r²SCAN gives Be2Hg2ZnS5 (space group #119) (-3.6% axial strain in the [110] direction) (remark: without LO-TO splitting) a maximum zone-center phonon frequency (no LO-TO splitting) of 580 cm-1.
HISS+SOC gives Pt2CoNiCu2Al4 (space group #8) a computed E_gap of 0.00 eV.
GGA-PBEsol predicts that La2PtCu (space group #38) has a unit cell dimension a of 4.482 Å, a cell length b of 3.967 Å, a unit cell dimension c of 10.90 Å, a theoretical density of 9.195 g/cm^3 and a mean distance to the closest neighbouring atom of 2.910 Å.
HISS+SOC gives antiperovskite Sr3PbO ((110) in-plane biaxial strain of -1%) a volume of 26.7 Å³/atom. As measured, unstrained Sr3PbO (Pm-3m) has a volume of 27.32 Å³/atom (diffraction).
r2SCAN0 gives IrSbTe (space group Pca21) a computed E_gap of 1.85 eV.
BEEF-vdW gives Zr3SiC (space group #221) a lowest optical phonon frequency at Γ (imaginary shown as negative) of 56.34 cm-1.
r²SCAN predicts that Ga2AlP2As (space group #164) (lattice parameters set to In2AlP2As values) has a density of states within about 0.2 eV of the Fermi energy of 0.448 states/eV per atom, a free-carrier plasma energy averaged over all directions of 5.636 eV, a Drude ħω_p (ab-plane component) of 5.642 eV, an unscreened plasma frequency along c of 5.624 eV, a product of resistivity and electron mean free path, averaged over directions of 12.28 10⁻¹⁶ Ω m² and an in-plane ρλ product of 12.23 10⁻¹⁶ Ω m².
CHGNet 0.3.0+D3(BJ) (machine-learned potential) predicts that Cs2SeI4 (space group I4/mmm) (-2.4% biaxial strain in the (001) plane) has a lowest optical phonon frequency at Γ (imaginary shown as negative) of -33.43 cm-1.
vdW-DF-cx gives AgCu7 (space group P4/mmm) (remark: doubtful: it includes the strain energy of another functional's geometry) an E_form of 0.05 eV atom⁻¹.
GGA-PBEsol gives rock-salt ZnO (space group #225) (+1.8% [110]/[001] shear strain) a computed E_gap of 0.88 eV. Experimentally, unstrained ZnO (hexagonal) has a band gap of 3.3 eV (298 K, direct, approximate).
HSE gives HgGaS2 (space group I4/mcm) a density of states within about 0.2 eV of the Fermi energy of 0.250 states/eV per atom.
HISS gives LaYPd4Al2 (space group P-6m2) a density of states within about 0.2 eV of the Fermi energy of 0.412 states/eV per atom.
HSEsol gives ZnTe (space group #216) (+6.75% [001]/[110] shear strain) a computed E_gap of 1.83 eV. As measured, unstrained ZnTe (cubic, F-43m) has a band gap of 2.2 eV (298 K).
r2SCAN+D3(BJ) predicts that HfRuIBr5 (space group #8) (remark: doubtful: the cell and its end members may not have kept one structure) has an E_mix (ref. HfRuI6 and HfRuBr6, both P-31m) of 1.929 meV/atom.
PET-OMat-S (machine-learned potential) predicts that YIn (space group Cmcm) (remark: without LO-TO splitting) has a maximum zone-center phonon frequency (no LO-TO splitting) of 166 cm-1.
revTPSS predicts that Ta2O5 (space group #55) (remark: doubtful: it includes the strain energy of another functional's geometry) has an energy difference ΔE with respect to the Cmmm phase of 84.63 meV/atom.
DFT-LDA gives Mn4Fe2AlPb (space group #139) (remark: doubtful: it relaxed to a cell whose proportions differ from the given one's by over 8%) an E_form of 0.31 eV atom⁻¹.
GGA-PBEsol predicts that NaAgF6 (space group R-3) has a G_VRH of 6.78 GPa, a Young's modulus (Voigt–Reuss–Hill average) of 16.86 GPa, an elastic modulus C11 of 17.69 GPa, an elastic modulus C12 of 2.58 GPa and an elastic modulus C13 of 10.16 GPa.
HSE predicts that ordered PbGe0.5Sn0.5 (space group #156) has an elastic modulus C33 of 71.17 GPa, an elastic modulus C44 of 16.89 GPa, a Poisson's ratio (Hill) of 0.292, a polycrystalline longitudinal sound velocity of 2.944 km s⁻¹, an aggregate shear-wave velocity V_S of 1.596 km s⁻¹ and a θ_D^el of 162.1 K.
r2SCAN+rVV10 predicts that TiMoS2Te2 (space group #187) has a unit cell dimension a of 3.438 Å, a unit cell dimension c of 13.03 Å, a theoretical density of 5.768 g/cm^3 and a mean distance to the closest neighbouring atom of 2.589 Å.
GGA-PBEsol predicts that InCu3O2 (space group R-3m) (at 15 GPa) has a volume of 13.0 Å³/atom.
LDA+SOC gives BaAu2GaGe (space group #119) a density of states within about 0.2 eV of the Fermi energy of 0.452 states/eV per atom.
r²SCAN gives CuAgHgSnS4 (space group #82) an E_form of -0.37 eV atom⁻¹.
HSE predicts that LaYCo (space group #71) (external pressure of 4 GPa) has a volume of 24.1 Å³/atom.